First-principles data

## CsBrF2 in #194
HSE06 results
formation energy: -1.83 eV per atom

## digallium pentatelluride in #87
LDA results
formation energy: -0.22 eV per atom

## Al3Co6CrV2 in #71
r2SCAN+rVV10 results
formation energy: -0.39 eV per atom

## AlRuBiLaO6 in #146
MACE-MPA-0 (machine-learned potential) results
formation energy: -2.21 eV per atom

## ZnPbSSe in #186
LDA results
formation energy: -0.48 eV per atom

## AlPdMo3Ti3 in #146
r2SCAN results
formation energy: -0.27 eV per atom

## ordered GaP0.75As0.25 in #156
SevenNet-l3i5+D3(BJ) (machine-learned potential) results
formation energy: -0.37 eV per atom

## Pt2ZrS6 in #12
LDA results
remark: doubtful: it includes the strain energy of another functional's geometry
formation energy: -0.93 eV per atom

## ordered Ti2Ge0.5Si0.5 in #97
SCAN+rVV10 results
remark: doubtful: it includes the strain energy of another functional's geometry
formation energy: -0.69 eV per atom

## Sc2OSeF2 in R-3m
r2SCAN+rVV10 results
formation energy: -3.45 eV per atom

## V2AlC in R3m
vdW-DF3-opt2 results
remark: doubtful: it includes the strain energy of another functional's geometry
formation energy: -0.56 eV per atom
experimental value: V2AlC (P63/mmc): formation enthalpy -188 kJ/mol (give or take 0.037, at 298 K, from a reaction's equilibrium temperature)

## cubic distrontium silicide
LDA results
formation energy: -0.38 eV per atom
experimental value: Sr2Si (Pnma): formation enthalpy -119.1 kJ/mol (powder, 298 K, Knudsen effusion mass spectrometry and weight loss)

## Al2ZnSe3Te in #1
WC results
remark: doubtful: it includes the strain energy of another functional's geometry
formation energy: -0.68 eV per atom

## WNiGa in P-62m
MS-B86bl results
remark: doubtful: it includes the strain energy of another functional's geometry
formation energy: 0.07 eV per atom

## Cu4PtTa in #216
r2SCAN results
formation energy: -0.20 eV per atom

## ordered Mg0.5Hg0.5S in #31
PET-OMAD-S (machine-learned potential) results
formation energy: -0.80 eV per atom

## In2FeMn in #225
HSE06 results
formation energy: 0.14 eV per atom

## CaLiRbSe2 in #119
PBEsol results
formation energy: -1.40 eV per atom

## Hf3Si3N8 in #166
vdW-DF3-opt2 results
formation energy: -1.23 eV per atom

## Pt2TiS3Se3 in #8
rVV10 results
formation energy: -0.65 eV per atom

## InZnPtMg in #216
r2SCAN results
formation energy: -0.39 eV per atom

## VZr3Ta2N6 in #187
LDA results
remark: doubtful: it includes the strain energy of another functional's geometry
formation energy: -1.72 eV per atom

## AlHg2CuTe4 in #82
r2SCAN+D3(BJ)-ATM results
formation energy: -0.29 eV per atom

## Ti6AgAl in P-6m2
PET-OMat-S (machine-learned potential) results
formation energy: -0.09 eV per atom

## ordered GaP0.25As0.25Sb0.5 in #25
HSE06 results
formation energy: -0.32 eV per atom

## Ti2CN4 in #164
r2SCAN results
formation energy: -1.04 eV per atom

## Mo3TaCN in #8
PET-OMat-S (machine-learned potential) results
formation energy: -0.29 eV per atom

## Ni6SnSb in P-6m2
PBEsol results
formation energy: -0.20 eV per atom

## ordered CaSn0.5Ge0.5Te2 in #10
SevenNet-l3i5 (machine-learned potential) results
formation energy: -0.85 eV per atom

## IrRu5W2 in #38
HSE06 results
remark: doubtful: it includes the strain energy of another functional's geometry
formation energy: -0.20 eV per atom

## CdAg2SiSe4 in #121
HSE06 results
remark: doubtful: it includes the strain energy of another functional's geometry
formation energy: -0.47 eV per atom

## LaGaF6 in Fm-3m
r2SCAN results
formation energy: -3.64 eV per atom